* Fe2CoPd [P4/mmm], -4.5% biaxial strain in the (001) plane, other dimensions held: EAM (force field) E_strain 60.37 meV/atom, mean in-plane stress σ_∥ (positive = tensile) -19.00 GPa
* NaLi2CuO2 [I4mm], +3% biaxial strain in the (001) plane: SevenNet-l3i5 (machine-learned potential) E_strain 5.982 meV/atom, mean in-plane stress σ_∥ (positive = tensile) 2.530 GPa
* Cd4Mg3ZnTe8 [I-4m2, #119], under 1 GPa pressure: mBJ average electron effective mass 0.19 m₀
* LaBiAl2O6 [P-3m1]: PET-OMAD-S (machine-learned potential) (remark: doubtful: it relaxed to a cell whose proportions differ from the given one's by over 8%) atomic volume 13.0 Å3/atom
* WZrS4 [P-6m2]: GFN1-xTB (tight binding) (remark: doubtful: it relaxed to a cell whose proportions differ from the given one's by over 8%) elastic constant C33 78.77 GPa, elastic constant C44 9.11 GPa
* Cd3SeTe2 [C222, #21]: PET-OMat-S (machine-learned potential) enthalpy of formation -0.41 eV atom⁻¹
* Co3Fe2Ni [Pmm2]: MEAM (force field) (remark: without LO-TO splitting) top zone-centre optical mode 292 cm-1
* InSe [P63/mmc, #194], input structure: wurtzite (B4): DFT (r2SCAN) (remark: doubtful: it includes the strain energy of another functional's geometry) E − E(P63/mmc) 230.6 meV/atom
* WMoS2Se2 [P-6m2]: DFT (LDA) average electron effective mass 0.49 m₀
* cubic GeS [Fm-3m, #225]: DFT (PBE) Hill shear modulus 49.34 GPa, aggregate Young's modulus Y (VRH) 117.6 GPa, elastic constant C11 170.3 GPa, elastic constant C12 10.24 GPa, elastic constant C44 35.31 GPa, Poisson's ratio from the Hill-averaged bulk and shear moduli 0.192
* WS2 [P63/mmc, #194], -2.4% strain applied along the [11-20] axis: PBE+D3(BJ) (remark: doubtful) average electron effective mass 0.48 m₀
* NaNO3 [R32, #155]: DFT (PBEsol) calculated band gap 2.83 eV
* Ga4Al2N3As3 [P3m1, #156], (0001) biaxial strain, ε = -1%: DFT (LDA) N(E) within ~0.4 eV of E_F 0.098 states/eV per atom, E_strain 1.962 meV/atom, mean in-plane stress σ_∥ (positive = tensile) -1.903 GPa
* HInO2 [Pmn21, #31]: B3LYP calculated minimum direct band gap 3.991 eV; vs lab value: optical gap = 3.7 eV (at an unstated temperature, by diffuse reflectance, on a powder)
* MgCd2Zn5Te8 [P3m1, #156]: DFT (PBE) enthalpy of formation -0.50 eV atom⁻¹
* Fe6PtNi [P-6m2, #187]: DFT (PBEsol) atomic volume 10.8 Å3/atom
* TaNbW2O8 [Pm, #6], +1% strain applied along the [001] axis: DFT (r2SCAN) atomic volume 11.4 Å3/atom
* WMn2Sn [Fm-3m], +1.2% biaxial strain in the (001) plane: DFT (PBE) (remark: doubtful) N(E) within ~0.2 eV of E_F 0.319 states/eV per atom
* NiSi2 [Fm-3m]: DFT (PBE) N(E) within ~0.2 eV of E_F 0.298 states/eV per atom, avg. Fermi velocity v_F 6.977 10⁵ m/s, Hill shear modulus 47.20 GPa, aggregate Young's modulus Y (VRH) 127.2 GPa, elastic constant C11 176.8 GPa, elastic constant C12 119.6 GPa
* MgCd2ZnO4 [P3m1]: MACE-MPA-0 (machine-learned potential) Hill shear modulus 28.46 GPa, aggregate Young's modulus Y (VRH) 77.91 GPa, elastic constant C11 133.1 GPa, elastic constant C12 73.77 GPa, elastic constant C13 76.29 GPa, elastic constant C33 180.0 GPa
* GeSiO4 [C2, #5], (001) biaxial strain, ε = -2%: DFT (PBEsol) E_strain 2.612 meV/atom, mean in-plane stress σ_∥ (positive = tensile) -1.373 GPa
* Li3N [P6/mmm], -0.5% uniaxial strain along [0001]: DFT (PBEsol) a-axis lattice constant 3.610 angstrom, cell length c 3.830 angstrom, volumetric mass density 1.338 g/cm3, mean nearest-neighbor separation 2.000 angstrom, minimum first-shell distance around N 1.915 angstrom, longest N–neighbour distance in the first coordination sphere 2.084 angstrom; vs lab value: unstrained Li3N (P6/mmm): a = 3.66, c = 3.89 Å; unstrained Li3N (hexagonal, P6/mmm): density = 1.27 g/cm³ (298 K)
* NbP [I41md, #109], (110) biaxial strain, ε = -1.5%: DFT (PBEsol) E_strain 10.62 meV/atom, mean in-plane stress σ_∥ (positive = tensile) -7.332 GPa
* Mn3Ta4O12F2 [R-3m, #166]: PBE+U atomic volume 13.4 Å3/atom